DFT results

With PBEsol, we obtain for Co4PtPd2Ni3 (P4mm, tetragonal) (at 5 GPa) a unit cell dimension a of 2.566 Å, a c-axis lattice parameter of 17.65 Å, a ρ of 11.71 g/cm3, an average distance from each atom to its closest neighbor of 2.469 Å, a shortest Pt–neighbor distance in the first coordination shell of 2.566 Å and a longest center-to-vertex distance in the Pt coordination polyhedron of 2.796 Å.

Calculations on Pb2ZrTiN4 (P4mm, tetragonal) (fixed Ba2ZrTiN4 cell) with HSE06 yield a calculated E_g of 1.00 eV.

Calculations on C7H4NiO2S7 (C2/c) (at 1 GPa) with r²SCAN+D3(BJ) (remark: without LO-TO splitting) yield a highest Γ-point phonon frequency of 3146 cm^-1.

With PET-OMat-S (machine-learned potential), we obtain for SrCaMoO5 (P1, triclinic) (remark: without LO-TO splitting) a highest Γ-point phonon frequency of 749 cm^-1.

With PBEsol+SOC, we obtain for CrPt4 (I4/m) (remark: not the ground state) a net magnetization of 0.45 μB per atom.

Calculations on Ag3AuHg2O8 (P-1, triclinic) (under uniaxial strain of -2% in the [100] direction) with HSE06 yield an atomic volume of 12.9 Å^3/atom.

Calculations on C3S2 (carbon subsulfide) (Cmce, orthorhombic) with B1WC yield a calculated E_g of 2.66 eV.

With rVV10, we obtain for Xe (P63/mmc) an atomic volume of 54.2 Å^3/atom.

Calculations on LaPtGe2 (Cmcm, orthorhombic) (under uniaxial strain of +1.2% in the [010] direction) with r²SCAN yield an atomic volume of 21.2 Å^3/atom.

With HSE06+D3(BJ), we obtain for C2H9N11O8 (C2/c, monoclinic) (at 1 GPa) a calculated E_g of 4.59 eV.

Calculations on ordered W0.5Mo0.5 (Cmm2, orthorhombic) with WC yield an atomic volume of 15.7 Å^3/atom.

With PBEsol+DMFT, we obtain for Ti4NbCo5 (P4/mmm, tetragonal) a largest paramagnetic-state d-shell local moment at long times of 0.428 Bohr magnetons, an instantaneous d-shell moment (maximum over sites) of 1.750 Bohr magnetons and a quasiparticle mass enhancement factor m*/m_b of 1.498.

Calculations on Na2HfCl4Br2 (C2/m, monoclinic) with r²SCAN yield a calculated direct gap E_g,dir of 4.293 eV.

Calculations on BaCuSn3 (I4mm, tetragonal) (fixed BaPdSn3 cell) with r²SCAN yield an average distance from each atom to its closest neighbor of 2.885 Å and an average of the 5 shortest interatomic distances from the Cu site of 2.711 Å.

Calculations on C7BrF4N (Pna21, orthorhombic) (at 1 GPa) with rVV10 yield a calculated direct gap E_g,dir of 2.991 eV.

With WC, we obtain for MnFe2MgN (P4/mmm, tetragonal) ((001) biaxial strain, ε_∥ = +2%, ε_⊥ = 0) a net magnetization of 0.86 μB per atom.

Calculations on HfTiVTe6 (P3m1, trigonal) with r²SCAN+D3(BJ) yield a net magnetization of 0.15 μB per atom.

With rVV10, we obtain for C2H4P4 (Cc, monoclinic) a m_e* of 0.88 m_0.

With GAM, we obtain for Al3InS4F4 (P3m1, trigonal) a m_e* of 0.38 m_0.

Calculations on PdAg (Pmmn) with HSE06 yield an atomic volume of 16.2 Å^3/atom.

Calculations on PdAu2F5 (C2/m) with LDA yield a calculated E_g of 0.00 eV.

Calculations on W2AgTe4 (P3m1, trigonal) with rev-vdW-DF2 yield an atomic volume of 24.7 Å^3/atom.

Calculations on LaLuO3 (lanthanum lutetium oxide) (P3m1, trigonal) (+0.8% equibiaxial strain in (11-20)) with PET-OMat-S (machine-learned potential) yield a strain energy E_s of 0.719 meV per atom and a half-trace of the in-plane stress tensor (compression negative) of 0.991 GPa.

Calculations on Hf2Mn2N (Cmmm) with r²SCAN yield a K_0 of 121 GPa.

Calculations on Hg2GeSiP4 (I-4, tetragonal) with HSE06 yield a calculated direct gap E_g,dir of 1.465 eV.

With MACE-MPA-0 (machine-learned potential), we obtain for pyrite-type lead dioxide (under uniaxial strain of +1.5% in the [001] direction) a strain energy E_s of 1.362 meV per atom and a tension-positive uniaxial stress of 2.159 GPa.

Calculations on Rb2CoF6 (Fm-3m) (-3.6% uniaxial strain along [001]) with r²SCAN yield a net magnetization of 0.56 μB per atom.

With LDA, we obtain for monoclinic benzene (C6H6) (P21/c) (at 4 GPa) an atomic volume of 7.0 Å^3/atom. In experiments on C6H6 (P21/c) at ambient pressure, the volume is 8.58 Å³/atom (296 K, diffraction).

Calculations on PbCaFeN2 (C2/m, monoclinic) with PET-OMat-S (machine-learned potential) yield an atomic volume of 16.7 Å^3/atom.

Calculations on Y3Sc3Al2N8 (R3m) with PBEsol yield a heat of formation of -1.66 eV atom⁻¹.

Calculations on AlCrRh4Ga2 (P4/mmm) (at 3 GPa) with PBEsol yield an atomic volume of 13.1 Å^3/atom.

With vdW-DF-cx, we obtain for RhPdIn2 (P4/mmm) (started as P4/mmm (form 2)) (remark: doubtful: it includes the strain energy of another functional's geometry) an energy relative to the P4/mmm (form 1) phase of -4.64 meV per atom.